Calculations on GaN with GFN1-xTB (tight binding) yield a volume of 13.0 Å³ per atom. Experiment gives GaN (P63mc) a volume of 11.52 Å³/atom (diffraction).
With r²SCAN+rVV10, we obtain for SiC [P-6m2] (-3% [0001] uniaxial strain) an energy relative to the unstrained cell of 1.402 meV/atom and a uniaxial stress, positive in tension of -1.045 GPa.
With GFN1-xTB (tight binding), we obtain for HfSi3C4 [P-4m2] a lowest optical phonon at the zone centre (negative if imaginary) of 96.27 cm⁻¹.
Calculations on HgHfCl6 [R-3] (+1.5% [0001] uniaxial strain) with HSE06 yield a calculated smallest direct gap of 3.356 eV.
Calculations on Cd5Se3Te2 [Imm2] (biaxially strained by -1.6% in the (010) plane) with r²SCAN yield a lowest optical phonon at the zone centre (negative if imaginary) of 30.21 cm⁻¹.
With GGA-PBEsol, we obtain for B1 InN (+0.5% [111] uniaxial strain) a density of states within about 0.2 eV of the Fermi level of 0.023 states/eV per atom, an energy relative to the unstrained cell of 0.294 meV/atom and a uniaxial stress, positive in tension of 1.507 GPa.
Calculations on ScPdCuGe2 [I-4m2] with HSE06 yield a bulk modulus of 120 GPa.
Calculations on KMgBiCl6 [P312] with GGA-PBEsol (remark: without LO-TO splitting) yield a highest zone-center phonon frequency of 282 cm⁻¹.
With GGA-PBEsol, we obtain for K2ZnGeCl6 [R3] (biaxially strained by -1.5% in the (10-10) plane) an energy relative to the unstrained cell of 0.298 meV/atom and a mean in-plane stress, positive in tension of -0.102 GPa.
Calculations on In3Al2P3As2 [R3m] (pressurized to 1.5 GPa) with r²SCAN+SOC yield a volume of 24.1 Å³ per atom.
Calculations on LaSbO4 [I41/a] with HSE06 yield an elastic constant C33 of 168.1 GPa, an elastic constant C44 of 39.48 GPa, a Poisson's ratio (Hill average) of 0.338, a longitudinal speed of sound in a polycrystal of 5.347 km/s, a transverse speed of sound in a polycrystal of 2.645 km/s and an elastic Debye temperature of 364.1 K.
Calculations on RbKAlF5 [Pmmm] (+3% shear strain between [010] and [100]) with GGA-PBEsol (remark: without LO-TO splitting) yield a highest zone-center phonon frequency of 620 cm⁻¹.
With HSE12, we obtain for NaC2S2 [C2/m] a calculated band gap of 2.15 eV.
Calculations on RuPt [Pmma] with HSE06 yield a calculated band gap of 0.00 eV.
With r²SCAN, we obtain for Ag8B3C [Pm-3m] (remark: doubtful: the cell and its end members may not have kept one structure) an energy of mixing from Ag2B and Ag2C in the Fm-3m structure of -3.937 meV/atom.
With HSE06, we obtain for AgTlTe [P4/nmm] (remark: doubtful: it includes the strain energy of another functional's geometry) a formation energy of -0.29 eV per atom. When AgTlTe (Pnma) is measured, the formation enthalpy is -63.59 kJ/mol, or -0.2197 eV/atom (298 K, EMF).